Computed values

[DFT (r2SCAN)] orthorhombic BaCdLa2O5 [Immm, No. 71]: calculated min. direct gap = 3.044 eV
[DFT (LDA)] trigonal CsPdO6Br [P312, No. 149], on the lattice of CsPdO6I: calculated min. direct gap = 1.129 eV
[r²SCAN0] Sr2MgBi2 [Cmc21]: calculated min. direct gap = 1.884 eV
[hybrid DFT (HSE06)] tetragonal SrCu2O2 [I4_1/amd, No. 141], +0.5% biaxial strain in the (001) plane: calculated min. direct gap = 3.246 eV; vs measured: unstrained SrCu2O2 (tetragonal, I41/amd): band gap = 3.3 eV (direct)
[hybrid DFT (HSE06)] rhombohedral RbIn2BiI6 [R3, No. 146]: calculated min. direct gap = 2.624 eV
[rVV10] Hf2SnS5Te [P1]: calculated min. direct gap = 0.630 eV
[DSH] InGaSTe [Pm]: calculated min. direct gap = 1.824 eV
[evGW0@r²SCAN] vacancy-ordered double perovskite Rb2SnCl6, +1% uniaxial strain along [001]: calculated min. direct gap = 5.750 eV; vs measured: unstrained Rb2SnCl6 (Fm-3m): optical gap = 4.42 eV (powder, diffuse reflectance)
[DSH] GaPSSe3 [P1]: calculated min. direct gap = 3.402 eV
[DD-r²SCANH] Ga3AlP4 [P-4m2], -0.75% biaxial strain in the (001) plane: calculated min. direct gap = 2.403 eV
[hybrid DFT (HSE06)] monoclinic PbHgTeSe [Cm, No. 8]: calculated min. direct gap = 1.575 eV, reciprocal of the direction-averaged inverse hole effective mass = 0.429 mₑ
[hybrid DFT (HSE06)] monoclinic K2AlInO4 [P2/m, No. 10], on the lattice of K2ScInO4: calculated min. direct gap = 3.955 eV
[hybrid DFT (HSE06)] stannite Cu2CdSiTe4: calculated min. direct gap = 1.320 eV
[evGW0@PBEsol] AgHS [Aem2]: calculated min. direct gap = 3.870 eV
[DFT (PBEsol)] orthorhombic Zn2SSe [Pmm2, No. 25]: calculated min. direct gap = 1.551 eV
[sX-LDA] tetragonal SnGeS4 [I-4, No. 82], +3% biaxial strain in the (100) plane: calculated min. direct gap = 2.738 eV, total energy per atom referenced to zero strain = 10.30 meV/atom, ⟨σ∥⟩ (tension positive) = 1.587 GPa
[vdW-DF-cx] Mg2Al2S3Te2 [P-3m1]: calculated min. direct gap = 2.691 eV
[hybrid DFT (HSE06)] orthorhombic SnGeSi6 [Pmm2, No. 25], at 4 GPa: calculated min. direct gap = 0.775 eV
[DFT (LDA)] orthorhombic Li2GeSe2Te [Imm2, No. 44], +1.5% biaxial strain in the (001) plane: calculated min. direct gap = 0.977 eV
[r²SCAN0] AgInZrSe3 [P21/m]: calculated min. direct gap = 1.915 eV
[evGW@r²SCAN] C2BiO3 [C2/m], -0.8% biaxial strain in the (100) plane: calculated min. direct gap = 4.946 eV
[hybrid DFT (HSE06)] GaAl2B2N5 [R3m], -2.25% biaxial strain in the (0001) plane: calculated min. direct gap = 4.916 eV
[hybrid DFT (HSE06)] HAlO2 [R3m]: calculated min. direct gap = 8.033 eV
[GW (G0W0@HSE06)] Ga3AlAs2Sb2 [Pmm2], on the lattice of Ga3AlP2Sb2: calculated min. direct gap = 1.246 eV
[DD-RSH-CAM] orthorhombic PbCd2Se3 [Imm2, No. 44], on the lattice of PbCd2S3: calculated min. direct gap = 2.289 eV
[DFT (PBEsol)] orthorhombic Mg3ZnSe4 [Amm2, No. 38], +2% biaxial strain in the (010) plane, other dimensions held: calculated min. direct gap = 1.863 eV
[hybrid DFT (HSE06)] orthorhombic SrO2 [Cmcm, No. 63], +2% biaxial strain in the (001) plane: calculated min. direct gap = 4.656 eV
[evGW0@r²SCAN] 6H-CdI2 [P3m1, No. 156]: calculated min. direct gap = 4.077 eV; vs measured: CdI2 (P63mc): smallest direct gap = 3.8 eV (at an unstated temperature, by optical reflectivity, on a single crystal)
[hybrid DFT (HSE06)] orthorhombic KTe [Pbam, No. 55], -0.8% biaxial strain in the (001) plane: calculated min. direct gap = 1.625 eV
[DFT (LDA)] stannite-type Cu2ZnSnS4 (remark: doubtful: the gap is so narrow that the bands may be crossed or inverted): calculated min. direct gap = 0.049 eV
[hybrid DFT (HSE06)] tetragonal HfSnO4 [I-4m2, No. 119], +1.6% biaxial strain in the (110) plane: calculated min. direct gap = 4.988 eV
[revPBE0] InAl3P2Sb2 [C2]: calculated min. direct gap = 2.583 eV